1. MgMoNi2C [P4/mmm], on the lattice of MgFeNi2C: PBEsol+SOC density of states within about 0.2 eV of the Fermi level 0.908 states/eV per atom, largest spin moment on one atom 0.480 μB, largest orbital moment on one atom, in size 0.034 μB
2. Sr4La2AlInO2 [I4/mmm], constrained to the Ca4La2AlInO2 lattice: DFT (PBEsol) density of states within about 0.2 eV of the Fermi level 0.443 states/eV per atom
3. Sc3AlN [P63/mmc]: HSE12 density of states within about 0.2 eV of the Fermi level 0.548 states/eV per atom
4. CuGePS [R3m], [1-100]–[11-20] shear strain: +3.38%: DFT (r2SCAN) density of states within about 0.2 eV of the Fermi level 0.054 states/eV per atom, energy relative to the unstrained cell 2.955 meV/atom, shear stress 1.480 GPa
5. Au2Zn [I4/mmm]: DFT (PBEsol) density of states within about 0.2 eV of the Fermi level 0.255 states/eV per atom, mean Fermi velocity 11.76 10⁵ m/s
6. cubic perovskite CaFeO3 [Pm-3m]: r²SCAN+rVV10 density of states within about 0.2 eV of the Fermi level 0.179 states/eV per atom, spin polarisation near the Fermi level -17.10 %, largest spin moment on one atom 3.067 μB [expt.: CaFeO3 (Pnma): ordered moment = 3.5 μB (for Fe, the larger of two Fe moments, in a spiral model, at 15 K, by neutron diffraction, on a powder)]
7. AuInSn [P63mc]: hybrid DFT (HSE06) density of states within about 0.2 eV of the Fermi level 0.378 states/eV per atom
8. TaNi2Si2 [I4/mmm]: hybrid DFT (HSE06) density of states within about 0.2 eV of the Fermi level 0.260 states/eV per atom
9. CoIrAg [I4mm], constrained to the CoNiAg lattice: WC density of states within about 0.2 eV of the Fermi level 1.170 states/eV per atom, mean Fermi velocity 2.814 10⁵ m/s, spin polarisation near the Fermi level 2.92 %, largest spin moment on one atom 1.090 μB
10. L12 Pt3Ag, +1.6% strain applied along the [001] axis: rVV10 density of states within about 0.2 eV of the Fermi level 1.003 states/eV per atom, mean Fermi velocity 3.928 10⁵ m/s, energy relative to the unstrained cell 1.271 meV/atom, uniaxial stress, positive in tension 1.547 GPa
11. Mg4AuTl [I422]: AM05+SOC density of states within about 0.2 eV of the Fermi level 0.345 states/eV per atom
12. V6PtCd [Pm-3]: DFT (PBEsol) (remark: doubtful: the average over energy may be far from the value at the Fermi level itself, and can even change the other way) density of states within about 0.2 eV of the Fermi level 1.395 states/eV per atom
13. YZr2 [R-3m]: optPBE-vdW density of states within about 0.2 eV of the Fermi level 1.424 states/eV per atom, mean Fermi velocity 2.581 10⁵ m/s
14. Zr2CuP [Amm2]: DFT-LDA density of states within about 0.2 eV of the Fermi level 0.626 states/eV per atom, mean Fermi velocity 3.618 10⁵ m/s
15. Ga3AsSb2 [P3m1], 6 GPa: DFT (r2SCAN) density of states within about 0.2 eV of the Fermi level 0.014 states/eV per atom
16. MgCd2CoO4 [R3m]: DFT-LDA (remark: not the ground state) density of states within about 0.2 eV of the Fermi level 0.391 states/eV per atom, spin polarisation near the Fermi level -91.44 %, largest spin moment on one atom 2.603 μB